{"formula": "SiSSe", "case": "freestanding sheet, 2L, parallel, top-layer Se over bottom-layer S", "xc": "r2SCAN+D3(BJ)", "remark": "doubtful", "VBM depth below vacuum [eV]": 6.26}
{"formula": "Nb2CN", "sg": "Pmm2", "xc": "MACE-MPA-0 (machine-learned potential)", "volume per atom [Å^3/atom]": 11.3}
{"formula": "face-centered cubic Ir", "xc": "PW91", "average DOS within approximately ±0.4 eV of the Fermi level [states/eV per atom]": 0.988}
{"formula": "MoWGe2Si2", "sg": "P4mm", "case": "SL with (m, n) = (1, 1)", "xc": "AM05", "average DOS within approximately ±0.4 eV of the Fermi level [states/eV per atom]": 0.205}
{"formula": "GdN", "sg": "Fm-3m", "xc": "HSE06", "largest local spin magnetic moment μ_spin [μB]": 6.879, "measured": "GdN (Fm-3m): ordered moment 7 μB (film, 79.4 nm, for Gd, SQUID saturation magnetisation)"}
{"formula": "LaCuSn", "sg": "P63/mmc", "xc": "PBE+D3", "remark": "doubtful: the average over energy may be far from the value at the Fermi level itself, and can even change the other way", "average DOS within approximately ±0.4 eV of the Fermi level [states/eV per atom]": 0.492}
{"formula": "TaMoS4", "sg": "Cm", "xc": "LDA", "calculated bandgap [eV]": 0.00}
{"formula": "Fe2PdNi", "sg": "P4/mmm", "xc": "PBEsol", "volume per atom [Å^3/atom]": 12.0}
{"formula": "Pt3Sn2TeS", "sg": "R3m", "xc": "MACE-MPA-0 (machine-learned potential)", "remark": "doubtful: it relaxed to a cell whose proportions differ from the given one's by over 8%", "enthalpy of formation [eV per atom]": -0.28}
{"formula": "Nb3Hg", "sg": "Pm-3n", "xc": "PBEsol", "calculated bandgap [eV]": 0.00}
{"formula": "TaS2", "case": "freestanding sheet, parallel-stacked bilayer, S on top of S", "xc": "LDA", "average DOS within approximately ±0.2 eV of the Fermi level [states/eV per atom]": 0.757}
{"formula": "PdFeCoNi", "sg": "Pmmm", "xc": "PBE", "theoretical density [g/cc]": 9.428, "mean nearest-neighbour distance [angstrom]": 2.563, "lattice constant a [angstrom]": 3.616, "b-axis length [angstrom]": 3.633, "unit-cell edge length c [angstrom]": 3.753, "average distance from Co to its 12 nearest neighbors [angstrom]": 2.593}
{"formula": "PbSnSeTe", "sg": "P4/mmm", "xc": "SevenNet-l3i5 (machine-learned potential)", "volume per atom [Å^3/atom]": 31.8}
{"formula": "TiSSe", "case": "freestanding sheet", "xc": "LDA", "remark": "doubtful: it includes the strain energy of another functional's geometry", "enthalpy of formation [eV per atom]": -1.24}
{"formula": "TaNbCN", "sg": "P321", "case": "1 + 1 superlattice", "xc": "LDA+SOC", "average DOS within approximately ±0.4 eV of the Fermi level [states/eV per atom]": 0.385}
{"formula": "PtPdGeSi", "sg": "Pm", "xc": "MACE-MPA-0 (machine-learned potential)", "enthalpy of formation [eV per atom]": -0.55}
{"formula": "ErAu", "sg": "Cmcm", "xc": "PBEsol", "net spin moment [μB/atom]": 1.24}
{"formula": "ScSbTe3", "case": "freestanding sheet, bilayer, 180° twist, Te above subsurface Te", "xc": "r2SCAN+rVV10", "remark": "doubtful", "electron affinity χ [eV]": 3.49}
{"formula": "HfZrCoP", "sg": "Pm", "case": "1 + 1 superlattice", "xc": "PBE", "average distance from Zr to its 7 nearest neighbors [angstrom]": 2.737, "average distance from Hf to its 7 nearest neighbors [angstrom]": 2.735}
{"formula": "Hf2SO", "sg": "P-6m2", "xc": "MACE-MPA-0+D3(BJ) (machine-learned potential)", "volume per atom [Å^3/atom]": 13.9}
{"formula": "Mg6SSe5", "sg": "Cm", "xc": "PBEsol", "hole eff. mass (directional harmonic avg.) [m₀]": 0.616}
{"formula": "CdHg2Zn3S6", "sg": "Cm", "xc": "r²SCAN", "hole eff. mass (directional harmonic avg.) [m₀]": 0.324}
{"formula": "InGaSeTe", "case": "freestanding sheet, 2L, parallel, top-layer Se over bottom-layer Te", "xc": "PBE0@PBE", "calculated direct gap Eg,dir [eV]": 1.418}
{"formula": "Ga4AsPSb2", "sg": "P-4m2", "case": "SL with (m, n) = (1, 1)", "xc": "PBE", "enthalpy of formation [eV per atom]": -0.22}
{"formula": "anatase HfO2", "sg": "I41/amd", "xc": "PBE", "theoretical density [g/cc]": 8.238, "mean nearest-neighbour distance [angstrom]": 2.066, "lattice constant a [angstrom]": 4.005, "average distance from Hf to its 6 nearest neighbors [angstrom]": 2.090, "measured": "HfO2 (phase not stated): density 10.2 g/cm³"}
{"formula": "AlBNP", "sg": "P-6m2", "xc": "PBE+D3(BJ)", "volume per atom [Å^3/atom]": 14.1}
{"formula": "MoSe2", "case": "freestanding sheet", "xc": "HSE06@PBE", "calculated bandgap [eV]": 2.10}
{"formula": "WVS2Te2", "sg": "P3m1", "xc": "LDA", "calculated bandgap [eV]": 0.00}
{"formula": "HfTiZr2N4", "sg": "P-6m2", "case": "SL with (m, n) = (1, 1)", "xc": "r²SCAN", "remark": "doubtful: it includes the strain energy of another functional's geometry", "enthalpy of formation [eV per atom]": -1.89}
{"formula": "GaSe", "case": "freestanding sheet, bilayer, one layer rotated by 180°, Se directly above Se", "xc": "PBEsol+D3(BJ)", "calculated bandgap [eV]": 1.54}
{"formula": "InS", "case": "freestanding sheet, 2L, parallel, top-layer S over bottom-layer In", "xc": "PBE+D3(BJ)", "interlayer binding energy of the bilayer [J m-2]": 0.286}
{"formula": "SnPbZrRuO6", "sg": "R3m", "case": "SL with (m, n) = (1, 1)", "xc": "r²SCAN", "remark": "doubtful: it includes the strain energy of another functional's geometry", "enthalpy of formation [eV per atom]": -1.93}